{"compound": "B2 AgY", "method": "DFT-r2SCAN", "mean atomic volume [Å3/atom]": 23.8, "measured": "volume 23.52 Å³/atom (diffraction)"}
{"compound": "As4Nb5", "space_group": "#87", "method": "DFT-PBE", "mean atomic volume [Å3/atom]": 18.9}
{"compound": "U2Pt2In", "space_group": "P4/mbm", "method": "DFT-r2SCAN", "mean atomic volume [Å3/atom]": 22.6}
{"compound": "PdBi", "space_group": "Cmcm", "method": "DFT-r2SCAN", "mean atomic volume [Å3/atom]": 21.5, "measured": "PdBi (P63/mmc): volume 22.04 Å³/atom (diffraction)"}
{"compound": "BCdRh3", "space_group": "#221", "method": "DFT-PBE", "mean atomic volume [Å3/atom]": 14.2}
{"compound": "H2PdZr2", "space_group": "#139", "method": "DFT-PBE", "mean atomic volume [Å3/atom]": 13.0}
{"compound": "CCl2Zr2", "space_group": "#166", "method": "vdW-DF3-opt2", "mean atomic volume [Å3/atom]": 18.1}
{"compound": "O4SbSc", "space_group": "#109", "method": "DFT-r2SCAN", "mean atomic volume [Å3/atom]": 11.8}
{"compound": "B4VW2", "space_group": "#71", "method": "DFT-r2SCAN", "mean atomic volume [Å3/atom]": 9.3}
{"compound": "PdSc2Si", "space_group": "#59", "method": "DFT-r2SCAN", "mean atomic volume [Å3/atom]": 18.6}
{"compound": "Ge2PdTe4", "space_group": "#166", "method": "DFT-r2SCAN", "mean atomic volume [Å3/atom]": 27.1}
{"compound": "ZrRh", "space_group": "Pm-3m", "method": "r2SCAN+rVV10", "mean atomic volume [Å3/atom]": 17.5, "measured": "volume 17.24 Å³/atom (diffraction)"}
{"compound": "RhTbTl", "space_group": "#189", "method": "DFT-r2SCAN", "mean atomic volume [Å3/atom]": 21.6}
{"compound": "HN2RbSi", "space_group": "#64", "method": "r2SCAN+rVV10", "mean atomic volume [Å3/atom]": 13.3}
{"compound": "NiAs-type iron monoantimonide", "method": "DFT-r2SCAN", "mean atomic volume [Å3/atom]": 18.5}
{"compound": "BaP2Re2", "space_group": "#139", "method": "DFT-r2SCAN", "mean atomic volume [Å3/atom]": 20.4}
{"compound": "F7NaSb2", "space_group": "#5", "method": "DFT-r2SCAN", "mean atomic volume [Å3/atom]": 16.2}
{"compound": "C4Ga2Ti5", "space_group": "#166", "method": "DFT-r2SCAN", "mean atomic volume [Å3/atom]": 12.3}
{"compound": "O3PaRb", "space_group": "#166", "method": "DFT-r2SCAN", "mean atomic volume [Å3/atom]": 20.4}
{"compound": "Br5Sn2Tl", "space_group": "#140", "method": "r2SCAN+rVV10", "mean atomic volume [Å3/atom]": 30.6}
{"compound": "zirconium silicon telluride (ZrSiTe)", "space_group": "#129", "method": "r2SCAN+D4", "mean atomic volume [Å3/atom]": 22.6, "measured": "volume 21.58 Å³/atom (diffraction)"}
{"compound": "dihafnium sulfide (Hf2S)", "space_group": "#194", "method": "DFT-r2SCAN", "mean atomic volume [Å3/atom]": 19.4}
{"compound": "rock salt barium sulfide", "space_group": "#225", "method": "DFT-r2SCAN", "mean atomic volume [Å3/atom]": 33.2, "measured": "volume 32.58 Å³/atom (diffraction)"}
{"compound": "IrPt2Sn3Y3", "space_group": "#189", "method": "DFT-r2SCAN", "mean atomic volume [Å3/atom]": 21.5}